Calculated properties

Task: estimate the r2SCAN meta-GGA result for δ-Al3Pd2 (sheared by +2.25% between the [0001] and [11-20] axes).
Answer: calculated E_gap 0.0 eV

Q: What does HSE06 hybrid DFT give for RuTiBr6 (P-31m, no. 162) ((0001) plane strained biaxially by +0.5%)?
A: The calculated E_gap is 1.4 eV.

Q: What does r2SCAN meta-GGA give for TaAg2Cu (P4/mmm)?
A: The calculated E_gap is 0.0 eV.

Task: estimate the HISS+SOC result for V3Cr (P4/nmm, no. 129).
Answer: calculated E_gap 0.0 eV

Task: estimate the DFT (PBEsol) result for SnAl2O5 (Pnnm, no. 58).
Answer: calculated E_gap 2.5 eV

Q: What does HSE06 hybrid DFT give for SnMg2Se4 (Fd-3m, no. 227) ((001) plane strained biaxially by +0.8%)?
A: The calculated E_gap is 0.5 eV.

Q: What does HSE03 give for HfZrSTeSe2 (Pm)?
A: The calculated E_gap is 0.3 eV.

Task: estimate the AM05 result for CdZnGe2As4 (I-4) (-0.8% uniaxial strain along [001]).
Answer: calculated E_gap 0.0 eV

Q: What does rVV10 give for fcc Ar (Fm-3m, no. 225)?
A: The calculated E_gap is 8.3 eV.
In the lab, Ar (Fm-3m) shows a band gap of 14.2 eV (exciton series limit in absorption and reflection).

Task: estimate the HSE03 result for cubic SnSrO3 (Pm-3m, no. 221) ((111) plane strained biaxially by +3%).
Answer: calculated E_gap 2.3 eV
Experiment gives unstrained SnSrO3 (perovskite, Pnma) an optical gap of 4.06 eV.

Q: What does r2SCAN meta-GGA give for TlGaFe6 (P4/mmm, no. 123) ((001) plane strained biaxially by -1.5%)?
A: The calculated E_gap is 0.0 eV.

Q: What does r2SCAN meta-GGA give for bcc Fe (Im-3m) (+3% biaxial strain in the (110) plane, other dimensions held)?
A: The calculated E_gap is 0.0 eV.
In experiments on unstrained Fe (Im-3m), the band gap is 0 eV (a metal, no gap).

Task: estimate the BEEF-vdW result for PrCsS2 (R-3m, no. 166).
Answer: calculated E_gap 0.0 eV

Task: estimate the HSEsol result for Pt6CoCr (P4mm, no. 99).
Answer: calculated E_gap 0.0 eV

Q: What does MGGAC give for BaSiH6 (Fm-3m)?
A: The calculated E_gap is 3.3 eV.

Q: What does DFT (PBEsol) give for PbAl5Ru6 (Cmmm, no. 65)?
A: The calculated E_gap is 0.0 eV.

Task: estimate the HSEsol result for IrTi5 (P4/mmm, no. 123).
Answer: calculated E_gap 0.0 eV

Q: What does HSE06 hybrid DFT give for ZnSnSSe (P63mc, no. 186)?
A: The calculated E_gap is 1.5 eV.

Task: estimate the PBEsol+D3(BJ) result for AgSrTeCl (P4/nmm, no. 129).
Answer: calculated E_gap 1.7 eV

Task: estimate the HSE06+D3(BJ) result for CH8N4O4S (P-1, no. 2) (under 2 GPa).
Answer: calculated E_gap 7.0 eV

Q: What does DFT-LDA give for Y2LaB6 (R-3m, no. 166) ((0001) plane strained biaxially by +3%)?
A: The calculated E_gap is 0.0 eV.

Q: What does DFT (PBEsol) give for SnKAs (P63mc, no. 186) ((10-10) plane strained biaxially by -1%)?
A: The calculated E_gap is 0.4 eV.
Measurements on unstrained SnKAs (P63mc) find a band gap of 0.65 eV (powder, diffuse reflectance).

Q: What does HSE06 hybrid DFT give for Cd4ZnSeTe4 (I-4m2)?
A: The calculated E_gap is 1.6 eV.

Q: What does r2SCAN meta-GGA give for In2O (R-3m)?
A: The calculated E_gap is 0.0 eV.

Task: estimate the HSE06 hybrid DFT result for ordered Al0.5Ga0.5 (Cmcm, no. 63) (in the unit cell of AlSb).
Answer: calculated E_gap 0.0 eV

Q: What does HSE06 hybrid DFT give for TlAg8 (I4/mmm, no. 139)?
A: The calculated E_gap is 0.0 eV.

Q: What does r2SCAN+SOC give for inverse Heusler CoFe2Ge ((110) plane strained biaxially by -2%)?
A: The calculated E_gap is 0.0 eV.

Task: estimate the r2SCAN meta-GGA result for Ag4InGaAl2S8 (Amm2).
Answer: calculated E_gap 1.4 eV

Task: estimate the OFR2 result for Fe7Ni (Pmmm).
Answer: calculated E_gap 0.0 eV

Q: What does DD-r2SCANH give for SrTlO6I (P312) (-3% uniaxial strain along [1-100])?
A: The calculated E_gap is 4.6 eV.

Q: What does SG4 give for Cu5Li4 (I4/mmm, no. 139)?
A: The calculated E_gap is 0.0 eV.

Task: estimate the HSE06 hybrid DFT result for Hf5Au (C2/m) (on the lattice of Nb5Au).
Answer: calculated E_gap 0.0 eV